Calculated properties

Crystal & Space group & System & Theory & Remark & Result & experiment \\
\hline
Li$_{2}$TaNbO$_{6}$ & R3, No. 146 & - & GLLB-SC & - & calculated lowest direct band-gap energy E$_{dir}$ 6.777 eV & - \\
zinc-blende aluminum nitride & - & - & PBEsol & - & atomic volume 10.5 Å3/atom & AlN (P63mc): volume 10.43 Å³/atom (diffraction) \\
NaBiS$_{2}$ (sodium bismuth sulfide) & Fdd2, No. 43 & - & PBE & - & calculated bandgap energy 1.26 eV & NaBiS2 (alloy, Fm-3m): band gap 1.4 eV (nanostructure, optical absorption) \\
InAlMgO$_{4}$ & R3m, No. 160 & - & PBE & - & reciprocal of the direction-averaged inverse hole effective mass 2.708 mₑ & - \\
Hf$_{2}$GeSiO$_{8}$ & I$\bar{4}$m2, No. 119 & strained +3% in shear between [110] and [001] & PET-OMAD-S (machine-learned potential) & - & elastic strain energy 2.988 meV per atom; shear stress σ$_{s}$ 2.860 GPa & - \\
ordered NaCl$_{0.75}$Br$_{0.25}$ & I4/mmm, No. 139 & biaxially strained by +0.75% in the (100) plane & PBE & - & atomic volume 24.4 Å3/atom & - \\
PbSiCSn & P3m1, No. 156 & - & rev-vdW-DF2 & - & E$_{form}$ 0.61 eV per atom & - \\
NaAgCl$_{2}$ & P$\bar{3}$m1, No. 164 & biaxially strained by -2.25% in the (0001) plane & PBEsol & - & calculated lowest direct band-gap energy E$_{dir}$ 1.517 eV & - \\
Ge$_{2}$Sb$_{2}$S$_{5}$ & Cm, No. 8 & uniaxially strained by -0.8% along [001] & r2SCAN & - & atomic volume 23.9 Å3/atom & - \\
rock-salt zirconium carbide & - & - & PW91 & - & density of electronic states g(E) within roughly 0.2 eV on either side of the Fermi level 0.152 states/eV per atom; average v$_{F}$ 5.577 10⁵ m/s & - \\
Ba$_{2}$ZrSnO$_{6}$ & P4/mmm, No. 123 & - & LAK & - & m$_{e}$* 0.40 mₑ & - \\
FeNbSe$_{4}$ & P2/m, No. 10 & same cell size and shape as FeNbS$_{4}$ & rev-vdW-DF2 & - & magnetization M 0.06 μB/atom & - \\
Al$_{2}$GaAs$_{3}$ & I$\bar{4}$m2, No. 119 & - & PBE & - & wavenumber of the lowest-lying optical phonon at the Brillouin zone centre (negative if imaginary) 80.77 cm⁻¹ & - \\
MgZn$_{2}$O$_{3}$ & P3m1, No. 156 & same cell size and shape as CdZn$_{2}$O$_{3}$ & r2SCAN & - & calculated bandgap energy 1.53 eV & MgZn2O3 (alloy, P63mc): band gap 3.99 eV (film, optical transmission) \\
La$_{2}$WS$_{6}$ & R$\bar{3}$, No. 148 & under an applied pressure of 4.5 GPa & PBE & - & a-axis length 6.683 Å; unit cell dimension c 14.55 Å; calculated density 5.789 g/cm^3; average nearest-neighbour interatomic distance 2.473 Å; shortest La–neighbor distance in the first coordination shell 2.831 Å; longest La bond length in the first coordination shell 3.197 Å & - \\
ordered InP$_{0.5}$As$_{0.5}$ & I$\bar{4}$2d, No. 122 & uniaxially strained by +1% along [001] & GFN1-xTB (tight binding) & - & elastic strain energy 0.314 meV per atom; stress along the uniaxial loading direction (positive for tension) 0.369 GPa & - \\
W$_{3}$S$_{5}$Se & - & two-dimensional structure, uniaxially strained by +2.25% along a shortest lattice vector & HSE06@PBE & - & calculated lowest direct band-gap energy E$_{dir}$ 2.205 eV & - \\
Ti$_{2}$Zn$_{3}$Sb$_{4}$ & P$\bar{4}$3m, No. 215 & under an applied pressure of 1 GPa & rSCAN & - & density of electronic states g(E) within roughly 0.2 eV on either side of the Fermi level 0.384 states/eV per atom; spin polarization near the Fermi level 87.54 %; maximum spin magnetic moment on a single atom 1.245 μ_B & - \\
cubic perovskite CaSnO3 & Pm-3m & - & HSE06@PBE & - & calculated lowest direct band-gap energy E$_{dir}$ 4.021 eV & - \\
ordered Zr$_{0.25}$Ti$_{0.75}$Si & Pm, No. 6 & strained +1.5% in shear between [001] and [010] & PBE & - & average nearest-neighbour interatomic distance 2.510 Å; shortest Zr–neighbor distance in the first coordination shell 2.638 Å; longest Zr bond length in the first coordination shell 2.873 Å & - \\
CdSnS2 & R3m & +1.5% uniaxial strain along [1-100], other dimensions held & PBE0@PBE & - & calculated bandgap energy 1.14 eV & - \\
α-strontium manganite & P6$_{3}$/mmc, No. 194 & - & PBEsol & not the ground state & atomic volume 11.5 Å3/atom & volume 11.64 Å³/atom (diffraction) \\
In2NSb & Cm & - & PBEsol & - & shortest N–neighbor distance in the first coordination shell 2.150 Å; longest N bond length in the first coordination shell 2.265 Å & - \\
Sn$_{4}$Pb$_{4}$C$_{5}$Ge$_{3}$ & P3m1, No. 156 & - & rev-vdW-DF2 & - & E$_{form}$ 0.91 eV per atom & - \\
Al2CS & R3m & +1% uniaxial strain along [1-100] & PET-OMAD-S (machine-learned potential) & - & elastic strain energy 0.881 meV per atom; stress along the uniaxial loading direction (positive for tension) 1.835 GPa & - \\
B2 sodium bromide & - & - & PBEsol & - & ε$_{s}$ 17.1 & NaBr (Fm-3m): static permittivity 6.27 (298 K) \\
ZnIn2S4 & Fd-3m & +0.8% uniaxial strain along [111] & PET-OMAD-S (machine-learned potential) & - & atomic volume 21.2 Å3/atom & unstrained ZnIn2S4 (Fd-3m): volume 21.21 Å³/atom (diffraction) \\
Hf$_{5}$ZrN$_{6}$ & P$\bar{6}$m2, No. 187 & under an applied pressure of 8 GPa & r2SCAN & - & density of electronic states g(E) within roughly 0.4 eV on either side of the Fermi level 0.227 states/eV per atom & - \\
ordered Ta$_{0.5}$Nb$_{0.5}$N & Imm2, No. 44 & - & PBEsol & doubtful & ε$_{s}$ 25.6 & - \\
Sr2OBr2 & Cmmm & on the lattice of Sr2OCl2 & PBE & - & calculated bandgap energy 3.14 eV & - \\
AlB$_{2}$Sb$_{2}$P & P3m1, No. 156 & - & MACE-MPA-0 (machine-learned potential) & - & elastic modulus C$_{11}$ 71.87 GPa; elastic modulus C$_{12}$ 20.95 GPa; elastic modulus C$_{13}$ 23.02 GPa; elastic modulus C$_{33}$ 64.26 GPa; elastic modulus C$_{44}$ -29.81 GPa & - \\
Co$_{3}$Ni$_{3}$Cd$_{2}$N$_{2}$ & P$\bar{4}$m2, No. 115 & - & r2SCAN & doubtful: it includes the strain energy of another functional's geometry & energy relative to the Pmmm ordering -0.570 meV per atom & - \\